Calculated properties

crystal & symmetry & system & functional & atomic volume [Å³/atom] & experiment \\
\hline
ordered SnS1.5Se0.5 & P3m1 & (0001) in-plane biaxial strain of -0.75% & PBE+D3(BJ) & 23.1 & - \\
PtTiSSe3 & P3m1 & - & PBE+D3(BJ) & 20.1 & - \\
ordered Ga0.5Al0.5As & P3m1 & - & PET-OMAD-S+D3(BJ) (machine-learned potential) & 22.1 & - \\
ZrTi2Si2Ge & Cmmm & at 10 GPa & DFT-PBEsol & 14.7 & - \\
body-centered cubic K & - & - & WC & 69.4 & volume = 75.62 Å³/atom (diffraction) \\
Li2N2S3O3 & C2 & +1% uniaxial strain along [100] & PET-OMat-S (machine-learned potential) & 15.0 & - \\
Al3Pt2 & P-3m1 & 16 GPa & rVV10 & 15.2 & - \\
ordered Si0.5Sn0.5 & P-3m1 & - & MACE-MPA-0 (machine-learned potential) & 27.3 & - \\